{"compound": "tetragonal GeO₂", "method": "HSE06", "theoretical largest E_g near the Fermi energy [eV]": 3.548, "theoretical highest occupied to lowest unoccupied eigenvalue gap [eV]": 3.548, "measured": "band gap = 4.68 eV (rutile, 10 K, optical absorption)"}
{"compound": "LaZnPt4", "space_group": "Cmmm", "method": "PBE", "remark": "doubtful: it includes the strain energy of another functional's geometry", "LaZn₅–LaPt₅ mixing energy (P6/mmm endmembers as reference) [meV/atom]": -168.6}